NiSi₂Ti (P4/mmm) by GGA-PBEsol → unit-cell parameter a 3.777 angstrom, lattice constant c 3.501 angstrom, mass per unit volume 5.412 g cm⁻³, ⟨dNN⟩ 2.575 angstrom
Hf4C3N (Pm-3m) by r²SCAN → B0 265 GPa
ordered Ge₀.₅Si₂.₅N₄ (Pm), +2% biaxial strain in the (001) plane, other dimensions held by rSCAN → calculated smallest valence-to-conduction band gap at the same k-point 4.478 eV
CaO₃Ti (Pm3̄m), on the lattice of CaZrO3 by r²SCAN (remark: doubtful) → electron band mass 0.71 m_0
CoNiSi (F4̄3m) by PET-OMat-S (machine-learned potential) → VRH shear modulus G 19.53 GPa, E_VRH 56.32 GPa, elastic stiffness constant C11 180.6 GPa, elastic stiffness constant C12 151.1 GPa, elastic stiffness constant C44 23.55 GPa, Poisson's ratio (Voigt–Reuss–Hill average) 0.442
Ba₂O₆OsTa (P4/mmm) by r²SCAN → mass per unit volume 9.133 g cm⁻³, ⟨dNN⟩ 2.163 angstrom, unit-cell parameter a 4.081 angstrom, lattice constant c 8.097 angstrom, Os-site bond length averaged over the 6 nearest neighbours 2.056 angstrom
BaAl2HfO6 (P4/mmm), at 2.5 GPa by HSE06@PBE → calculated band-gap energy 3.84 eV
ordered Na₀.₅Li₀.₅Ge (C2) by GGA-PBE → mean radius of the first coordination shell around the germanium site 2.566 angstrom
ordered Hg₀.₂₅Zn₀.₇₅S₀.₇₅Te₀.₂₅ (Cm), -1.5% uniaxial strain along [001] by HSE06+D3(BJ)-ATM → calculated smallest valence-to-conduction band gap at the same k-point 1.030 eV
ordered Ta₀.₅Nb₀.₅As₀.₅P₀.₅ (Imm2), at 5 GPa by MACE-MPA-0 (machine-learned potential) → volume 16.1 Å3/atom
AgO₆ScTi₂ (I4̄2m) by mBJ → calculated smallest valence-to-conduction band gap at the same k-point 1.965 eV
As₂Mn₃P₂W (Pm), +3.6% biaxial strain in the (001) plane by DFT-LDA → calculated band-gap energy 0.00 eV
S₂Zr (P3̄m1), -1.5% biaxial strain in the (0001) plane, other dimensions held by TASK → electron band mass 0.56 m_0
gamma-ClCu, -1% uniaxial strain along [001] by GGA-PBEsol → lowest optical phonon frequency at Γ (imaginary shown as negative) 164.5 cm-1
BiSbSe₂Te (R3m) by HSE06@PBE (remark: doubtful: the gap is so narrow that the bands may be crossed or inverted) → calculated smallest valence-to-conduction band gap at the same k-point 0.034 eV [experiment: BiSbSe2Te (tetradymite solid solution, R-3m): band gap = 0.3 eV (77 K, scanning tunneling spectroscopy)]
Ruddlesden–Popper Ba₃O₇Zr₂, +3% shear strain between [110] and [001] by GGA-PBEsol (remark: doubtful) → reciprocal of the direction-averaged inverse hole effective mass 1.341 m_0
CaF₆Pd (R3̄), -3% biaxial strain in the (0001) plane by HSE06@PBE → calculated band-gap energy 4.48 eV
ordered TlIn₀.₅Ga₀.₅Se₂ (I4̄2m), +4.5% uniaxial strain along [001] by GGA-PBE → unit-cell parameter a 8.167 angstrom, lattice constant c 7.068 angstrom, mass per unit volume 6.405 g cm⁻³, ⟨dNN⟩ 2.757 angstrom, minimum distance from Se to its nearest neighbors 2.490 angstrom, distance from Se to its farthest first-shell neighbor 2.674 angstrom
CoNiPt₂Si₄ (Pm), -3% biaxial strain in the (010) plane, other dimensions held by GGA-PBEsol (remark: doubtful: the average over energy may be far from the value at the Fermi level itself, and can even change the other way) → electronic DOS in a window of about ±0.2 eV centered on the Fermi energy 0.261 states/eV per atom
CdPtSeTe (P4/mmm), on the lattice of PtGeSeTe by DFT-LDA (remark: doubtful) → average vF 8.946 10⁵ m/s
AlGaInP₃ (P3m1) by PET-MAD-S 1.6 (machine-learned potential) → VRH shear modulus G 41.03 GPa, E_VRH 104.1 GPa, elastic stiffness constant C11 132.6 GPa, elastic stiffness constant C12 52.10 GPa, elastic stiffness constant C13 35.07 GPa, elastic stiffness constant C33 165.3 GPa
C₂SiZr (P6₃mc) by SevenNet-0 (machine-learned potential) → VRH shear modulus G 61.59 GPa, E_VRH 166.1 GPa, elastic stiffness constant C11 287.8 GPa, elastic stiffness constant C12 141.6 GPa, elastic stiffness constant C13 119.0 GPa, elastic stiffness constant C33 313.1 GPa
HfN₅Nb₄ (I4/mmm), -0.75% uniaxial strain along [001] by GGA-PBE → electronic DOS in a window of about ±0.2 eV centered on the Fermi energy 0.384 states/eV per atom, E_strain 1.074 meV/atom, stress along the uniaxial loading direction (positive for tension) -3.854 GPa
Ba₂NbO₆Sc (Pmm2) by GGA-PBEsol → mass per unit volume 6.073 g cm⁻³, ⟨dNN⟩ 2.144 angstrom, unit-cell parameter a 4.086 angstrom, cell parameter along the b axis 8.235 angstrom, lattice constant c 4.132 angstrom, Ba-site bond length averaged over the 6 nearest neighbours 2.817 angstrom